Calculated properties

When lithium iron(III) oxide (LiFeO2) (R-3m, #166) is calculated with PBE, the net magnetic moment μ is 0.25 μB per atom.

When ordered Sn0.25Si0.75O2 (Pmmm, #47) ((001) in-plane biaxial strain of -1%) is calculated with rigid-ion Morse (force field), the cell volume per atom is 9.1 Å³/atom.

When WMg (Cmmm, #65) ((001) in-plane biaxial strain of -1.5%) is calculated with PBEsol, the frequency of the lowest Γ-point optical mode (negative values denote imaginary frequencies) is 112.0 cm^-1.

We ran PBE on KSnS2 (R-3m) (+1% uniaxial strain along [0001]) and found that its cell volume per atom is 26.7 Å³/atom. As measured, unstrained KSnS2 (R-3m) has a volume of 24.89 Å³/atom (diffraction).

When a sheet of BiGe2SbS5 (+1.5% biaxial strain in its plane) is calculated with r2SCAN, the mean nearest-neighbour distance is 2.717 Å, the thickness d from the bottommost to the topmost atom is 12.63 Å, the shortest center-to-vertex distance in the S coordination polyhedron is 2.671 Å and the distance from S to its farthest first-shell neighbor is 2.988 Å.

When NaAgO (R3m) is calculated with PBE, the cell volume per atom is 16.0 Å³/atom. In experiments on NaAgO (I-4m2), the volume is 17.37 Å³/atom (diffraction).

When AuAlSe2 (P-3m1) is calculated with PBEsol, the frequency of the lowest Γ-point optical mode (negative values denote imaginary frequencies) is 25.13 cm^-1.

When B2PAs (Pm, #6) is calculated with CHGNet 0.3.0 (machine-learned potential), the cell volume per atom is 12.8 Å³/atom.

When ZnNiB (Pmn21) is calculated with WC, the computed energy band gap is 0.00 eV.

When ordered Ge0.75Si1.25C (P3m1, #156) is calculated with PBEsol, the cell volume per atom is 14.3 Å³/atom.

When Bi2MnNbBa (I-4m2, #119) is calculated with SevenNet-0 (machine-learned potential), the frequency of the lowest Γ-point optical mode (negative values denote imaginary frequencies) is 35.43 cm^-1.

We ran PBE on Au3Ni6Sr2 (R-3c, #167) and found that its cell volume per atom is 17.6 Å³/atom.

When 2H-tungsten diselenide (P6_3/mmc, #194) ((0001) in-plane biaxial strain of +1.2%) is calculated with PBE+D3(BJ), the static relative permittivity is 13.4. In the lab, unstrained WSe2 (P63/mmc) shows a static permittivity of 9 (along c).

We ran B3LYP on zinc-blende ScN (F-43m) and found that its computed E_g^dir is 4.056 eV. Experiment gives ScN (rock-salt, Fm-3m) a smallest direct gap of 2.1 eV.

We ran r2SCAN on W5Hf2N7 (C2/m, #12) and found that its cell volume per atom is 10.6 Å³/atom.

When ordered In0.5Ga0.25Al0.25As (Pmm2, #25) is calculated with r2SCAN0, the computed energy band gap is 1.75 eV.